Simulation summary

optB86b-vdW run on WMoTe4 (P-3m1) finished: calculated smallest direct gap = 0.926 eV
r²SCAN run on Si5GeN8 (Pm, monoclinic) finished: calculated smallest direct gap = 4.830 eV
PBE0@PBE run on Sn2CO6 (C222) finished: calculated smallest direct gap = 4.323 eV
HSE03 run on SnGeSeTe (Pmc21, orthorhombic), +1% isotropic strain within the (100) plane finished: calculated smallest direct gap = 0.977 eV
PBE run on In2GaAlS6 (R3), at 2 GPa finished: calculated smallest direct gap = 1.007 eV
HSE06@PBE run on Sn4Ge4Se7Te (Pm, monoclinic), +3% axial strain in the [100] direction finished: calculated smallest direct gap = 1.236 eV
HSE06 run on WSeTe, two-dimensional crystal finished: calculated smallest direct gap = 1.679 eV
LDA run on CdZnSSe (Pmm2), -1% biaxial strain in the (010) plane finished: calculated smallest direct gap = 0.991 eV [expt.: Cd0.5Zn0.5S0.5Se0.5 (wurtzite, P63mc): band gap = 2.43 eV (film, 300 K, optical transmission)]